First-principles data

Task: estimate the PBEsol result for CaSnF6 in P312 (at 4 GPa).
Answer: calculated smallest direct gap 5.593 eV

Task: estimate the PBEsol result for Al3InSi2O10 in No. 34 (remark: doubtful).
Answer: harmonic mean of the directional hole effective masses 3.215 m0

Task: estimate the r2SCAN result for intermetallic Fe2NiPd in No. 12.
Answer: mean atomic volume 12.5 Å^3/atom

Task: estimate the WC result for Ba3Ca2Bi2O2 (barium calcium bismuth oxide) in No. 115 (remark: doubtful: it includes the strain energy of another functional's geometry).
Answer: formation energy -1.66 eV/atom

Q: What does PET-MAD-S 1.6 (machine-learned potential) give for intermetallic Sr2Pd in No. 140?
A: The elastic modulus C44 is 6.37 GPa, the Poisson's ratio from the Hill-averaged bulk and shear moduli is 0.316, the longitudinal acoustic velocity (polycrystalline average) is 3.126 km s⁻¹, the polycrystalline shear wave velocity is 1.622 km s⁻¹ and the Θ_D (elastic) is 167.8 K.

Task: estimate the LDA result for Hf2N2Se in No. 194.
Answer: lowest zone-center optical phonon frequency (negative if imaginary) 55.54 cm-1

Task: estimate the r2SCAN result for intermetallic MoPt in No. 123.
Answer: lowest zone-center optical phonon frequency (negative if imaginary) 129.7 cm-1

Q: What does HSE06 give for Mg3CdO4 (magnesium cadmium oxide) in No. 12 (at the lattice parameters of Mg3ZnO4)?
A: The calculated smallest direct gap is 5.055 eV.

Q: What does r2SCAN+rVV10 give for intermetallic Hf3Cu2 in No. 139 (under 4 GPa pressure)?
A: The calculated band gap is 0.00 eV.

Task: estimate the PBEsol result for intermetallic Cr2Rh in No. 227.
Answer: a-axis length 6.596 Å, crystal density 9.577 g/cc and average nearest-neighbour interatomic distance 2.466 Å

Q: What does r2SCAN+D3(BJ) give for ZrS2 in R-3m (+0.5% biaxial strain in the (0001) plane)?
A: The mean atomic volume is 23.1 Å^3/atom.

Q: What does PBEsol give for TaC (tantalum carbide) in No. 63 (at the lattice parameters of TaB)?
A: The density of states N(E) averaged over approximately E_F ± 0.2 eV is 0.497 states/eV per atom, the average Fermi velocity is 6.391 10⁵ m/s, the ħω_p (directional average) is 7.470 eV and the direction-averaged resistivity scaling figure of merit (ρ_0λ) is 6.436 10⁻¹⁶ Ω m².
In the lab, unstrained TaC (Fm-3m) shows a plasma energy of 7.9 eV (fit to optical phase data).

Q: What does HSE06 give for HfAuSn in F-43m?
A: The bulk elastic modulus is 121 GPa.

Task: estimate the r2SCAN result for WV3N4 (tungsten vanadium nitride) in No. 35.
Answer: formation energy -1.14 eV/atom

Task: estimate the r2SCAN result for Zn3CdSSe2Te in No. 1 (uniaxially strained by +0.8% along [001]).
Answer: static dielectric constant κ 10.0

Task: estimate the r2SCAN result for Ta4SnC2P in No. 187.
Answer: formation energy -0.64 eV/atom

Task: estimate the LDA result for AlSb (aluminum antimonide) in No. 194 (+1% (0001) biaxial strain).
Answer: density of states N(E) averaged over approximately E_F ± 0.2 eV 0.377 states/eV per atom, average Fermi velocity 8.010 10⁵ m/s and mean in-plane stress (negative in compression) 0.573 GPa

Q: What does HSE06 give for TiGaB (titanium gallium boride) in No. 187 (under biaxial strain of +1% in the (0001) plane, other dimensions fixed)?
A: The calculated band gap is 0.00 eV.

Q: What does HLE16 give for Y2Ga2AlN5 (yttrium gallium aluminum nitride) in No. 160?
A: The harmonic mean of the directional hole effective masses is 2.398 m0.

Q: What does PBEsol give for BaCa3Pd in Pm-3m?
A: The G_Hill is 11.74 GPa, the Young's modulus E in the Hill approximation is 30.45 GPa, the elastic modulus C11 is 46.08 GPa, the elastic modulus C12 is 14.38 GPa, the elastic modulus C44 is 9.59 GPa and the Poisson's ratio from the Hill-averaged bulk and shear moduli is 0.297.

Task: estimate the PET-OMat-S (machine-learned potential) result for Mg3Rh2Ir in Cmmm.
Answer: bulk elastic modulus 121 GPa

Q: What does rVV10 give for NbPt2S2Se4 in P3m1 (remark: without LO-TO splitting)?
A: The highest phonon wavenumber at q = 0 (without LO–TO splitting) is 315 cm-1.

Task: estimate the HSE06 result for fergusonite YTaO4 in No. 15 (uniaxially strained by +3% along [100]).
Answer: calculated band gap 5.87 eV
As measured, unstrained YTaO4 (C2/c) has a band gap of 5.0 eV (transmittance).

Q: What does r2SCAN give for Zn2GeSiN4 in No. 82?
A: The conduction-band effective mass is 0.26 m0.